First-principles data

| Crystal | Space group | System | Theory | Remark | Result | observed |
|---|---|---|---|---|---|---|
| Rb2FeCrS4 | Fddd | - | DFT-r2SCAN | the magnetic order is undecided | largest atomic moment 3.21 μB; magnetisation 0.00 T | - |
| La1 Mn3 Ni3 | P6$_3$/mmc | - | DFT-r2SCAN | - | volume 15.5 Å³ per atom | - |
| Be2 Ir2 Th1 | I4/mmm | no spin | DFT-r2SCAN | - | shear modulus 62.9 GPa; Young's modulus 165 GPa | - |
| CuCN | R3m | - | DFT-HSE06 | - | volume 23.1 Å³ per atom | - |
| Sr2MnO3F | P4/nmm | - | DFT-HSE06 | - | largest atomic moment 3.17 μB; magnetisation 0.00 T | - |
| BaMnZnAs2 | P4/nmm | - | r2SCAN+rVV10 | - | volume 22.8 Å³ per atom | - |
| LaLu2Zn9 | R-3m | - | DFT-r2SCAN | - | net magnetic moment 0.00 μB per atom | - |
| Nb4 Ru1 | I4/m | - | DFT-PBE | - | density 9.14 g/cm³; cohesive energy 7.12 eV/atom; states at Fermi level 0.67 per eV per atom | - |
| rutile tin dioxide | - | - | DFT-PBE | - | shear modulus 84.5 GPa; Young's modulus 218 GPa | shear modulus = 101.7 GPa, Young's modulus = 233 GPa |
| Ca1 Mg3 Se4 | P3m1 | - | DFT-r2SCAN | - | electronic permittivity by r2SCAN 4.44 | - |
| scheelite-type hafnium silicate | I4$_1$/a | - | DD-r2SCANH with spin-orbit coupling | - | excess of the least direct gap over the band gap by DD-r2SCANH 0.15 eV | - |
| Li5 Mn3 O8 | C2/m | - | r2SCAN+U | - | computed least direct gap 1.24 eV | - |
| B1 Nb5 Si2 | Fmmm | - | DFT-PBE | - | volume 15.3 Å³ per atom | - |
| fluorite-type radium fluoride | - | - | r2SCAN0 | - | volume 21.5 Å³ per atom | volume = 21.65 Å³/atom (diffraction) |
| B4 Mo2 Nb1 V1 | Amm2 | - | DFT-r2SCAN | - | bulk modulus 301 GPa | - |
| In4 La3 Pt4 | Immm | - | DFT-PBE | - | bulk modulus 90 GPa | - |